Calculated properties

With PET-OMat-S (machine-learned potential), we obtain for HInO₂ (Pmn2₁) (ε_biax = -3.6% in the (001) plane) a volume of 10.0 Å³/atom. Experiment gives unstrained HInO2 (Pmn21) a volume of 9.80 Å³/atom (diffraction).
With PET-OMat-S (machine-learned potential), we obtain for hafnium niobium carbide (HfNbC₂) (P4/mmm) a volume of 11.9 Å³/atom.
With r2SCAN, we obtain for ordered Si₀.₅Ge₀.₂₅Sn₀.₂₅ (P4̄m2) a volume of 24.2 Å³/atom.
Calculations on TiSn₃S₂Se₆ (P3m1) (at 4.5 gigapascals) with LDA yield a volume of 21.3 Å³/atom.
With PBE, we obtain for AlInMnNi intermetallic (P4/mmm) a volume of 14.6 Å³/atom.
With PBEsol, we obtain for α-Zr (P63/mmc) a volume of 22.5 Å³/atom. Experimentally, it has a volume of 23.28 Å³/atom (diffraction).
With PBEsol, we obtain for ordered CuMnP₀.₅As₀.₅ (P4mm) a volume of 12.6 Å³/atom.
With PET-OMat-S (machine-learned potential), we obtain for rubidium hexafluorozirconate (Rb₂ZrF₆) (P3̄m1) a volume of 18.6 Å³/atom. Experimentally, it has a volume of 17.60 Å³/atom (diffraction).
Calculations on BaPt₅ intermetallic (P6/mmm) with PBE yield a volume of 19.7 Å³/atom.
With PBEsol, we obtain for TaV2C2Si (P3m1) a volume of 11.2 Å³/atom.
With PBE, we obtain for CoPdSi2 (P21) (+3% biaxial strain in the (100) plane) a volume of 12.9 Å³/atom.
Calculations on magnesium peroxide (MgO₂) (R3̄m) with PBE yield a volume of 10.3 Å³/atom.